| Formula | Space group | System | Functional | Remark | Result | experiment |
|---|---|---|---|---|---|---|
| YPtSn | No. 186 | - | DFT-r2SCAN | - | crystal density 10.04 g/cm³; average nearest-neighbour interatomic distance 2.815 Å; lattice constant a 4.608 Å; c-axis length 7.246 Å; mean Pt-site bond distance (CN = 7) 2.877 Å | - |
| Sr2PdCu | R3m | - | PET-MAD-S 1.6 (machine-learned potential) | without LO-TO splitting | highest phonon wavenumber at q = 0 (without LO–TO splitting) 192 cm^-1 | - |
| Co₃GeAl₂ | No. 123 | - | DFT-HSE06 | without LO-TO splitting | highest phonon wavenumber at q = 0 (without LO–TO splitting) 362 cm^-1 | - |
| SrSnO3 | R-3c | - | TPSS | - | calculated band gap 1.87 eV | SrSnO3 (Pnma): optical gap = 3.88 eV (298 K, direct allowed, undoped sample, UV-visible absorption) |
| In₂Al₂As₃Sb | No. 160 | - | DFT-PBEsol | - | G_VRH 27.04 GPa; Young's modulus E in the Hill approximation 70.09 GPa; second-order elastic constant C11 96.19 GPa; second-order elastic constant C12 39.74 GPa; second-order elastic constant C13 32.83 GPa; second-order elastic constant C33 112.0 GPa | - |
| Cd₃HgSb₄As₃P | No. 160 | - | DFT-PBEsol | - | K_0 41 GPa | - |
| ZnSiN2 | R3m | - | DFT-r2SCAN | - | crystal density 4.824 g/cm³; average nearest-neighbour interatomic distance 1.774 Å; lattice constant a 3.053 Å; c-axis length 15.54 Å; mean Si-site bond distance (CN = 4) 1.816 Å | - |
| Rb₃AuI₂ | No. 139 | - | r2SCAN+D3(BJ) | - | lowest optical phonon frequency at Γ (imaginary shown as negative) 17.37 cm^-1; mean high-frequency relative permittivity 2.969; long-wavelength refractive index n_∞ averaged over polarisation directions 1.723; Δn (n_e − n_o) -0.008 | - |
| galena (PbS) | No. 225 | uniaxially strained by +1% along [110] | r2SCAN+SOC | - | atomic volume 26.4 Å³ per atom | unstrained PbS (Fm-3m): volume = 26.15 Å³/atom (diffraction) |
| Zr2TaNbGe2 | P-4m2 | - | DFT-r2SCAN | - | electrical resistivity at 300 K 17.8 μΩ-cm | - |
| Sr₂CaRuO₆ | No. 87 | - | DFT (LDA) | - | D(E) averaged from about 0.4 eV below to about 0.4 eV above E_F 0.465 states/eV per atom; spin polarisation in the vicinity of the Fermi level 33.90 %; largest local magnetic moment (spin contribution) 1.039 μ_B | - |
| GeSi₃ | No. 115 | under biaxial strain of +0.75% in the (001) plane | GFN1-xTB (tight binding) | - | E_strained − E_unstrained 0.970 meV per atom; average in-plane stress (tensile positive) 0.915 GPa | - |
| BaPdGaSi₂ | No. 107 | - | DFT-r2SCAN | - | out-of-plane (c-axis) ρλ product 18.96 10⁻¹⁶ Ω m² | - |
| BaPdZn₃ | No. 107 | - | vdW-DF | - | D(E) averaged from about 0.2 eV below to about 0.2 eV above E_F 0.502 states/eV per atom | - |
| LiFeCl₄ | No. 82 | - | PET-OMat-S (machine-learned potential) | doubtful: it relaxed to a cell whose proportions differ from the given one's by over 8% | second-order elastic constant C44 4.69 GPa; ν_VRH 0.173; longitudinal wave velocity of the polycrystalline aggregate 2.060 km s⁻¹; isotropic aggregate V_S 1.295 km s⁻¹; Debye temperature (elastic) 136.1 K | - |
| Sr₂K₂AsPO₈ | No. 38 | - | r2SCAN+D3(BJ) | doubtful | directionally averaged hole effective mass (harmonic mean) 6.649 mₑ | - |
| Ga₂Al₅Sb₇ | No. 160 | - | DFT-r2SCAN | - | crystal density 4.562 g/cm³; average nearest-neighbour interatomic distance 2.667 Å; lattice constant a 4.362 Å; c-axis length 74.68 Å; mean Sb-site bond distance (CN = 4) 2.670 Å | - |
| ScRhNiLi | No. 216 | - | HSEsol | - | D(E) averaged from about 0.2 eV below to about 0.2 eV above E_F 0.255 states/eV per atom; average v_F 8.552 10⁵ m/s | - |
| VAu₃Cu₂ | No. 123 | - | DFT-HSE06 | not the ground state; doubtful | atomic volume 14.9 Å³ per atom | - |
| CaBeSi | F-43m | - | DFT-PBEsol | - | CBM effective mass 0.36 mₑ | - |
| K₂CsI₂Br | No. 71 | - | DFT-r2SCAN | - | crystal density 3.271 g/cm³; average nearest-neighbour interatomic distance 3.502 Å; lattice constant a 5.039 Å; length of lattice vector b 7.166 Å; c-axis length 15.32 Å; mean Cs-site bond distance (CN = 6) 3.716 Å | - |
| La₂SeF₂Cl₂ | No. 166 | uniaxially strained by -1.2% along [1-100] | HSE06+D3(BJ) | - | calculated minimum direct band gap 3.617 eV; E_strained − E_unstrained 1.073 meV per atom; uniaxial stress (+ tensile, − compressive) -1.327 GPa | - |
| Gd₂Co₂Si₅Ge | No. 38 | - | HSE03 | - | magnetization M 1.39 μB/atom | - |
| Ti₄VC₄ | No. 87 | - | PET-OMat-S (machine-learned potential) | - | G_VRH 140.4 GPa; Young's modulus E in the Hill approximation 341.8 GPa; second-order elastic constant C11 393.6 GPa; second-order elastic constant C12 95.69 GPa; second-order elastic constant C13 100.5 GPa; second-order elastic constant C33 433.5 GPa | - |